Relaxed structures from a DFT study of InGaZnO4 (R3m) with Ge on 4% of the Ga sites (4.9×10²⁰ cm⁻³); crystal with Ga and Zn in separate layers, periodic array of neutral dopants, at the undoped r2SCAN lattice

They can include metastable forms, forms that only their symmetry keeps from distorting, and reference structures, such as a clean host or a free molecule. Many lattices were held, and may come from another functional.

A doped cell (24 Ga, 1 Ge, 25 In, 100 O and 25 Zn atoms), relaxed in r2SCAN on the undoped crystal's lattice:
175
Lattice="0 -9.557 -8.5883 8.2766 -4.7785 8.5883 -8.2766 -4.7785 8.5883" pbc="T T T"
Ge -1.655 -10.513 -6.052
Ga 1.669 -10.528 -6.058
O -0.068 -9.596 -6.069
Ga -0.006 -7.626 -6.058
O -1.655 -10.513 -4.169
O 1.641 -10.505 -4.117
O 0 -7.661 -4.117
In -4.968 -12.425 -3.039
In -1.655 -12.438 -3.015
In 1.658 -12.425 -3.039
In 4.968 -12.423 -3.042
In -3.322 -9.55 -3.015
In 0.012 -9.55 -3.015
In 3.316 -9.555 -3.039
In -1.655 -6.687 -3.039
In 1.66 -6.687 -3.039
In 0.002 -3.822 -3.042
O -3.301 -11.463 -1.989
O -0.01 -11.463 -1.989
O 3.309 -11.469 -1.981
O -1.655 -8.613 -1.988
O 1.663 -8.597 -1.978
O -0.001 -5.736 -1.981
Zn -3.311 -11.468 -0.007
Zn 0 -11.468 -0.007
Zn 3.31 -11.467 -0.01
Zn -1.655 -8.601 -0.007
Zn 1.66 -8.599 -0.006
Zn 0.001 -5.735 -0.01
O -4.968 -12.425 0.549
O -1.655 -12.426 0.545
O 1.657 -12.425 0.549
O -3.312 -9.556 0.545
O 0.001 -9.556 0.545
O -1.655 -6.687 0.549
O 4.969 -12.441 0.572
O 3.315 -9.56 0.552
O 1.655 -6.685 0.552
O -0.013 -3.812 0.572
Ga -3.308 -15.292 2.523
Ga -0.002 -15.292 2.523
Ga 3.296 -15.307 2.531
O 5.034 -14.375 2.519
O -4.968 -14.336 2.507
O -1.655 -14.336 2.501
O 1.658 -14.336 2.507
Ga -4.963 -12.423 2.523
Ga -1.655 -12.424 2.521
Ga 1.653 -12.423 2.523
Ga 4.972 -12.404 2.531
O -6.623 -11.47 2.507
O -3.31 -11.468 2.499
O 0 -11.468 2.499
O 3.312 -11.47 2.507
O 6.621 -11.455 2.512
Ga -6.621 -9.555 2.523
Ga -3.311 -9.557 2.521
Ga 0 -9.557 2.521
Ga 3.31 -9.555 2.523
Ga 6.621 -9.542 2.524
O -4.966 -8.601 2.501
O -1.655 -8.602 2.499
O 1.655 -8.601 2.501
O 4.965 -8.599 2.508
Ga -4.968 -6.692 2.523
Ga -1.655 -6.693 2.523
Ga 1.657 -6.692 2.523
Ga 4.967 -6.69 2.518
O -3.31 -5.732 2.507
O -0.001 -5.732 2.507
O 3.312 -5.736 2.508
Ga -3.331 -3.827 2.531
Ga 0.02 -3.827 2.531
Ga 3.324 -3.83 2.524
O 1.667 -2.874 2.512
O -1.655 -2.789 2.519
O -3.311 -15.291 4.477
O 0 -15.291 4.477
O 3.325 -15.284 4.471
O -4.967 -12.425 4.476
O -1.655 -12.425 4.474
O 1.656 -12.425 4.476
O 4.966 -12.44 4.471
O -6.622 -9.557 4.477
O -3.311 -9.557 4.474
O 0.001 -9.557 4.474
O 3.311 -9.557 4.477
O 6.621 -9.555 4.48
O -4.966 -6.69 4.477
O -1.655 -6.689 4.476
O 1.655 -6.69 4.477
O 4.963 -6.691 4.476
O -3.297 -3.815 4.471
O -0.013 -3.815 4.471
O 3.312 -3.824 4.48
In -0.002 -17.202 5.546
In -1.655 -14.334 5.55
In 1.65 -14.333 5.55
In -3.309 -11.467 5.546
In -0.002 -11.467 5.546
In 3.306 -11.465 5.55
In -4.965 -8.602 5.55
In -1.655 -8.603 5.546
In 1.654 -8.602 5.55
In 4.964 -8.6 5.546
In -6.622 -5.736 5.546
In -3.311 -5.74 5.55
In 0.001 -5.74 5.55
In 3.311 -5.736 5.546
In 6.621 -5.734 5.524
O -1.655 -16.25 6.613
O 1.657 -16.247 6.607
O -3.309 -13.379 6.607
O -0.002 -13.379 6.607
O 3.303 -13.376 6.611
O -4.964 -10.512 6.607
O -1.655 -10.513 6.604
O 1.654 -10.512 6.607
O 4.967 -10.514 6.607
O -6.624 -7.644 6.613
O -3.311 -7.647 6.607
O 0 -7.647 6.607
O 3.314 -7.644 6.613
O 6.621 -7.635 6.61
O -4.965 -4.777 6.607
O -1.655 -4.787 6.611
O 1.654 -4.777 6.607
O 4.975 -4.784 6.61
Zn -1.655 -16.244 8.578
Zn 1.655 -16.246 8.578
Zn -3.31 -13.378 8.574
Zn -0.001 -13.378 8.574
Zn 3.306 -13.377 8.582
Zn -4.964 -10.513 8.574
Zn -1.655 -10.513 8.572
Zn 1.653 -10.513 8.574
Zn 4.965 -10.513 8.578
Zn 6.621 -7.66 8.557
Zn -6.618 -7.647 8.578
Zn -3.309 -7.648 8.574
Zn -0.001 -7.648 8.574
Zn 3.308 -7.647 8.578
Zn -4.965 -4.779 8.578
Zn -1.655 -4.783 8.582
Zn 1.654 -4.779 8.578
Zn 4.953 -4.771 8.557
O -1.655 -14.337 9.141
O 1.651 -14.338 9.14
O -3.31 -11.468 9.138
O -0.001 -11.468 9.138
O 3.311 -11.464 9.14
O -4.967 -8.601 9.141
O -1.655 -8.603 9.138
O 1.657 -8.601 9.141
O -3.315 -5.736 9.14
O 0.004 -5.736 9.14
O -0.003 -17.219 9.16
O 4.979 -8.591 9.16
O -6.637 -5.728 9.16
O 3.326 -5.728 9.16
O 6.621 -5.734 9.219
O 0.001 -13.377 11.096
Ga -0.001 -11.468 11.107
O -1.655 -10.513 11.1
O 1.654 -10.515 11.096
Ga -1.655 -8.602 11.107
Ga 1.642 -8.609 11.112
O 3.299 -7.652 11.1
O -3.308 -7.646 11.096
O -0.003 -7.646 11.096
O 0.003 -11.47 13.064
O -1.655 -8.598 13.064
O 1.654 -8.602 13.069
O -0.009 -9.562 15.199
Zn 0.013 -9.55 17.145
